First-principles data

- LuSc(BO<sub>3</sub>)<sub>2</sub> (space group P2/c): r²SCAN atomic volume 11 Å³/atom
- Na<sub>3</sub>CaW<sub>4</sub>O<sub>7</sub>N<sub>5</sub> (space group P1): r²SCAN atomic volume 12 Å³/atom
- Sr<sub>2</sub>YbIn<sub>2</sub>H<sub>2</sub> (space group I4/mmm): r²SCAN atomic volume 24 Å³/atom
- Li<sub>2</sub>CoAlO<sub>4</sub> (space group R-3m): r²SCAN+U atomic volume 8 Å³/atom
- ScTiN (space group R-3m): r²SCAN atomic volume 14 Å³/atom
- strontium iodide (SrI<sub>2</sub>) (space group Pbcn): r²SCAN+rVV10 atomic volume 46 Å³/atom; vs measured: SrI2 (Pbca): volume 41.18 Å³/atom (diffraction)
- CaEuSnCl<sub>6</sub> (space group P-6): r²SCAN+rVV10 atomic volume 24 Å³/atom
- chromium antimonate (CrSbO<sub>4</sub>) (space group Cmmm): r²SCAN+U atomic volume 11 Å³/atom
- CuGa3P2S2 (space group Pmn21): r²SCAN atomic volume 20 Å³/atom
- WReTe2 (space group Pm): r²SCAN+rVV10 atomic volume 27 Å³/atom
- KNa2B3O6 (space group P21/c): r²SCAN atomic volume 12 Å³/atom
- dihafnium sulfide (Hf<sub>2</sub>S) (space group P-3m1): r²SCAN atomic volume 19 Å³/atom
- K<sub>2</sub>SrZrF<sub>8</sub> (space group I4/mmm): r²SCAN atomic volume 16 Å³/atom
- Pd<sub>2</sub>Sb (space group I4/mmm): r²SCAN atomic volume 18 Å³/atom
- KYTe<sub>2</sub> (space group R-3m): r²SCAN+rVV10 atomic volume 35 Å³/atom
- Cs2Sn2S5 (space group C2/c): r²SCAN+rVV10 atomic volume 34 Å³/atom
- K4OBr2 (space group C2/m): vdW-DF-cx atomic volume 29 Å³/atom; vs measured: K4OBr2 (I4/mmm): volume 31.25 Å³/atom (diffraction)
- NaCuCO3 (space group P21/m): r²SCAN+rVV10 atomic volume 11 Å³/atom
- vacancy-ordered double perovskite Cs2PdBr6 (space group Fm-3m): HSE06+D3 atomic volume 32 Å³/atom
- Cs<sub>2</sub>SF<sub>6</sub> (space group R3m): r²SCAN+rVV10 atomic volume 20 Å³/atom
- B2 ZrCu: r²SCAN atomic volume 17 Å³/atom
- ThGeSe (space group I4/mmm): r²SCAN atomic volume 24 Å³/atom
- LiLaI2 (space group P-6m2): r²SCAN atomic volume 30 Å³/atom
- delafossite AgScO2 (space group R-3m): HSE06+D3 atomic volume 13 Å³/atom